Simulation summary

According to SevenNet-0 (machine-learned potential), Br₆OsTl in R3̄m, no. 166 (-1.5% [112̄0] uniaxial strain) has a V/N of 35 Å³ per atom.
At the LAK level, Pt₄Si₃Sr₂ in I4̄m2, no. 119 (-3% equibiaxial strain in (100)) (remark: doubtful: the k-mesh, or the interpolation on it, may be too coarse) shows a reflectivity at 589 nm of 47.06 %, a refractive index n (λ = 589 nm) of 2.256 and an optical extinction coefficient at a wavelength of 589 nm of 2.539.
At the HSEsol+SOC level, F₂Kr in Fm3̄m, no. 225 (under 4 GPa pressure) (remark: doubtful: it includes the strain energy of another functional's geometry) shows an enthalpy difference with respect to the I4/mmm structure of 1171 meV atom⁻¹.
According to PET-MAD-S 1.6 (machine-learned potential), Cd2Zn5S4Se3 in R3m has a GH of 25.32 GPa, a Hill-averaged Young's modulus of 66.97 GPa, a C11 of 100.1 GPa, a C12 of 42.74 GPa, a C13 of 40.22 GPa and a C33 of 121.3 GPa.
According to DFT-PBEsol, H₂Mg₃Pb in Cmcm, no. 63 has an average DOS within approximately ±0.4 eV of the Fermi level of 0.126 states/eV per atom, a GH of 21.33 GPa, a Hill-averaged Young's modulus of 55.64 GPa, a polycrystalline Poisson's ratio ν (Hill average) of 0.304, a longitudinal acoustic velocity (polycrystalline average) of 3.939 km s⁻¹ and a S-wave velocity of the polycrystalline material of 2.090 km s⁻¹.
According to vdW-DF2, CdGaMgTi in Pmmm, no. 47 (-1.5% equibiaxial strain in (010)) has a V/N of 19 Å³ per atom.
At the DFT-r2SCAN level, HfSn3S8 in P3m1 (remark: doubtful: it includes the strain energy of another functional's geometry) shows a ΔEf of -0.8 eV atom⁻¹.
According to DFT-r2SCAN, Cr₃Rh₄ in I4/mmm, no. 139 (+3% equibiaxial strain in (001)) has a strain component in the direction normal to (001) of -3.077 %.
According to DFT-HSE06, delafossite CuGaO₂ in R3̄m, no. 166 (-0.75% [112̄0] uniaxial strain) has a calculated bandgap of 2.4 eV. In the lab, unstrained CuGaO2 (R-3m) shows a band gap of 2.55 eV (powder, optical absorption).
According to rev-vdW-DF2, NbTe₂ in P6̄m2, no. 187 has an average DOS within approximately ±0.4 eV of the Fermi level of 0.776 states/eV per atom.
According to DFT-PBEsol, AgAl₂CuTe₄ in P1, no. 1 has a V/N of 29 Å³ per atom.
At the r2SCAN+rVV10 level, As₂Ni₈P in C2/m, no. 12 shows a ΔEf of -0.3 eV atom⁻¹.